First-principles data

According to DFT-LDA, CrVZr2 in #166 (remark: doubtful: it includes the strain energy of another functional's geometry) has a ΔH_f of 0.26 eV atom⁻¹.

According to DFT-LDA, In6PSb5 in #156 has a ΔH_f of -0.09 eV atom⁻¹.

According to GGA-PBEsol, Cs2Na2CdP2 in R-3m (remark: without LO-TO splitting) has a highest optical phonon frequency at Γ of 355 cm^-1.

At the GW (G0W0@PBE) level, ScAlTa2O8 in Cmmm shows a theoretical minimum direct band gap of 3.981 eV.

In the lab, Al2Se3 (α) shows a band gap of 3.1 eV. At the HSE06+D3(BJ) level, Al2Se3 in #8 shows a theoretical band-gap energy of 2.06 eV.

At the MACE-MPA-0 (machine-learned potential) level, BrCl3PdTl2 in #38 shows a volume per atom of 34.9 Å^3/atom.

According to GGA-PBEsol, CaSbSr in #139 has a bulk elastic modulus of 35 GPa.

According to HSE, Al3Mo4 in #191 has a density of states N(E) averaged over approximately E_F ± 0.2 eV of 0.481 states/eV per atom.

According to r²SCAN, Y6MoO12 in R-3 (-3% uniaxial strain along [11-20]) has an ε(0) of 26.3.

At the rev-vdW-DF2 level, BaCu2SeSiTe3 in #8 shows a ΔH_f of -0.52 eV atom⁻¹.

At the GGA-PBEsol level, ZnSnSSe in R-3m shows a bulk elastic modulus of 71 GPa.

Experimentally, unstrained SSn (orthorhombic (GeS-type, Pnma)) has a band gap of 1.16 eV (single crystal, 20 K, x-polarised optical absorption). According to ωB97X, alpha-SSn in #62 ((010) plane strained biaxially by +2.4%) has a theoretical band-gap energy of 5.53 eV.

At the r²SCAN level, Ni4Sn5Ge3 in P-43m (remark: without LO-TO splitting) shows a highest optical phonon frequency at Γ of 218 cm^-1.

According to PET-OMAD-S (machine-learned potential), CGePb2 in #160 has a volume per atom of 24.5 Å^3/atom.

In the lab, unstrained Co2Si (Pnma) shows a band gap of 0 eV (metallic, no gap). According to HSE, Co2Si in #225 ((001) plane strained biaxially by -2%) has a theoretical band-gap energy of 0.00 eV.

At the HSE level, AuLuTe2 in #166 shows a ΔH_f of -0.96 eV atom⁻¹.